Computed values

[MACE-MPA-0+D3(BJ) (machine-learned potential)] CsZnCl3 in Pm-3m: K_0 = 41 GPa
[DFT (r2SCAN)] anti-CdI2-type tantalum hemicarbide, at 6 GPa: (ρλ)_c = 19.38 10⁻¹⁶ Ω m²
[GW (G0W0 from PBE)] zinc-blende boron phosphide, -2% uniaxial strain along [111]: calculated bandgap = 1.7 eV [measured: unstrained BP (F-43m): band gap = 2.0 eV (298 K)]
[DFT (PBE)] rock-salt barium selenide in Fm3̄m, +2% biaxial strain in the (001) plane, other dimensions held: calculated bandgap = 2.2 eV [measured: unstrained BaSe (NaCl type, Fm-3m): band gap = 3.42 eV (single crystal, 2 K, indirect, X conduction band to Gamma valence band)]
[PET-OMat-S (machine-learned potential)] IrPtNiAl3 in P4mm: lowest Γ-point phonon frequency excluding acoustic modes (imaginary reported as negative) = 63.69 1/cm
[DFT (PBEsol)] Zr₃MoN₄ in P6̄m2: K_0 = 282 GPa
[GFN1-xTB (tight binding)] Al₄P₃As in R3m (remark: without LO-TO splitting): top zone-centre optical mode = 423 1/cm
[HSE06@PBE] defect chalcopyrite mercury gallium selenide: calculated bandgap = 1.8 eV [measured: band gap = 1.95 eV]
[LAK] rock-salt SrS in Fm-3m, +0.5% uniaxial strain along [001] (remark: doubtful): effective mass of electrons = 0.44 m_0
[DFT (PBEsol)] zinc-blende aluminum antimonide, +2.25% uniaxial strain along [111] (remark: doubtful): effective mass of electrons = 0.37 m_0 [measured: unstrained AlSb (F-43m): electron mass = 0.39 m_e (300 K)]
[PBE0@PBE] Zn2STe in P3m1, at 2 GPa: calculated minimum direct band gap = 1.880 eV
[PET-OMat-S (machine-learned potential)] CoTi₂ in Fm3̄m: volume per atom = 16 Å^3/atom [measured: CoTi2 (Fd-3m): volume = 12.70 Å³/atom (diffraction)]